DFT results

When L12 CrPt3 is calculated with r2SCAN+rVV10, the volume per atom is 15 Å³/atom. Experiment gives it a volume of 14.52 Å³/atom (diffraction). We ran r2SCAN+U on cubic Mg6VO8 (Fm-3m, no. 225) and found that its volume per atom is 10 Å³/atom.